Computed values

Compound & Symmetry & System & Functional & Remark & Result & measured \\
\hline
Cu$_{4}$Sn$_{4}$Tb$_{3}$ & Immm & - & r2SCAN & - & crystallographic density D$_{x}$ 8.85 g/cm^3; energy relative to competing phases -18 meV per atom; total density of states (TDOS) at E$_{F}$ 0.20 per eV per atom & - \\
tin in copper at +0.7 GPa and 425 °C & - & - & PBEsol barriers and modes in the five-frequency model & positive pressure is hydrostatic tension & log₁₀ D$_{solute}$ (cm²/s) -14.63 & - \\
BPSe$_{4}$ & I$\bar{4}$ & - & r²SCAN+rVV10 & - & K$_{0}$ 36 GPa & - \\
F|Ge1Si1|H at +0.9% strain with 15×10¹² electrons per cm² & - & - & r2SCAN & - & Stark contribution to the band-gap shift 33 meV & - \\
B$_{2}$W$_{3}$ & Cmmm & - & r2SCAN & - & formation energy per atom -0.3 eV per atom & - \\
LaAl4 & Imma & - & r2SCAN & - & magnetic moment per atom 0.0 Bohr magnetons per atom & - \\
AuSb2Te4 & R3m & - & r²SCAN+rVV10 & - & formation energy per atom 0.0 eV per atom & - \\
AuCoO$_{2}$ & R$\bar{3}$m & - & r2SCAN & - & calculated min. direct gap 1.41 eV & - \\
CsCl-type AgLa & - & - & PBE & - & formation energy per atom -0.3 eV per atom & - \\
CuLaSi & P6$_{3}$/mmc & - & r2SCAN & - & cell volume per atom 21 Å^3/atom & volume 21.41 Å³/atom (diffraction) \\
AlCsSe$_{2}$ & C2/c & start: r²SCAN & G0W0 from r²SCAN & - & smallest vertical quasi-particle gap at the G₀W₀ level with an r²SCAN reference 4.77 eV; difference between the direct and fundamental band gaps (G0W0 from r2SCAN) 0.01 eV & - \\
SrAl2S4 & P21 & - & r²SCAN+U, at the ground state's structure & - & predicted position of the Eu(II) 5d state below the host CB edge 1.22 eV & - \\
AuBaCu & P6$_{3}$/mmc & - & r²SCAN+rVV10 & - & cell volume per atom 26 Å^3/atom & - \\
GaIr$_{3}$Sr$_{2}$(0001) surface & R$\bar{3}$m & - & r2SCAN & - & surface energy γ 0.8 J/m2 & - \\
Re$_{2}$Si$_{2}$Ta & I4/mmm & interstitial hydrogen atom & r2SCAN & - & E$_{bind}$ (single H interstitial) -0.45 eV; volume change on inserting one H atom 2.5 Å^3; ΔM$_{tot}$ of the cell on adding one H atom 0.00 μB & - \\
B-doped 3C-SiC (10^17 cm⁻³) grown at 2000 °C with an anion share of 1 & - & - & VASP (PBEsol) & - & base-10 logarithm of the hole concentration per cm³ 16.91; log10 of the compensating charge density in cm⁻³ 15.3; solute supersaturation Δμ -1.26 eV & - \\